Crystal; Space group; System; Functional; Remark; Result; observed
SnSi3O8; C2/m; -; HSE06; -; computed smallest direct gap 5.425 eV; -
ZrTa3Si4; Pmm2; -; PET-OMAD-S (machine-learned potential); -; formation energy -0.4 eV/atom; -
MgCdSc4Se8; F-43m; -; PBE+U; -; computed smallest direct gap 0.702 eV; -
ordered Hf0.4Zr0.6O2; R-3m; +3% (11-20) biaxial strain, out-of-plane dimension fixed; PBE; -; "mean distance to the nearest neighbour 2.234 Å; shortest distance from O to its first shell of neighbours 2.227 Å; longest distance from O to its first shell of neighbours 2.305 Å"; -
cubic CoGe; -; under an applied pressure of 8 GPa; r2SCAN; -; "lattice constant a 4.518 Å; density 9.478 g/cm³; mean distance to the nearest neighbour 2.344 Å; shortest distance from Co to its first shell of neighbours 2.344 Å; longest distance from Co to its first shell of neighbours 2.773 Å; change in volume -3.945 %"; "CoGe (Ni3Sn4 type, C2/m) at ambient pressure: density = 8.24 g/cm³ (pycnometric); CoGe (cubic B20 (FeSi type), P213) at ambient pressure: a = 4.639 Å (300 K, powder x-ray diffraction)"
KV8O13; P1; -; PBE+U; -; "lattice constant a 6.551 Å; lattice constant b 6.583 Å; lattice constant c 6.594 Å"; -
1T-HfS2; P-3m1; +1% uniaxial strain along [1-100]; PBE+D3(BJ); -; static dielectric constant 30; unstrained HfS2 (P-3m1): static permittivity = 23.1 (in the basal plane, infrared reflectivity)
Ca2OTe; R-3m; -; PBE; -; "lattice constant a 3.918 Å; lattice constant c 20.15 Å; density 4.160 g/cm³; mean distance to the nearest neighbour 2.722 Å"; -
In5GaN6; P3m1; -3% (0001) biaxial strain; PBEsol; -; "energy relative to the unstrained cell 23.15 meV/atom; mean in-plane stress, positive in tension -8.485 GPa"; -
ordered Ge1.5Si1.5N4; P-6; -1.5% (0001) biaxial strain; HSE06@PBE; -; computed band gap 4.7 eV; -
Ni2NBr; P3m1; at 20 GPa; r2SCAN+rVV10; -; density of states within about 0.2 eV of the Fermi level 0.892 states/eV per atom; -
Ba2LaRu3O9; P-3m1; -; PET-OMat-S (machine-learned potential); -; "shear modulus (Hill average) 55.59 GPa; Young's modulus (Hill average) 149.4 GPa; elastic constant C11 240.8 GPa; elastic constant C12 119.2 GPa; elastic constant C13 117.0 GPa; elastic constant C33 244.4 GPa"; -
NbMo2ReS8; P3m1; -; PBE+D3(BJ); -; "density of states within about 0.4 eV of the Fermi level 0.372 states/eV per atom; spin polarisation near the Fermi level 11.57 %"; -
zinc blende HgSe; F-43m; -; PBE; without LO-TO splitting; highest zone-center phonon 110 cm-1; highest zone-centre phonon = 132 cm⁻¹ (far-infrared reflectivity)
NaLi2V6O12; P-3; -; PBE+U; -; formation energy -2.5 eV/atom; -
ordered SnS0.5Te0.5; P4/mmm; -; MACE-MPA-0 (machine-learned potential); without LO-TO splitting; highest zone-center phonon 110 cm-1; -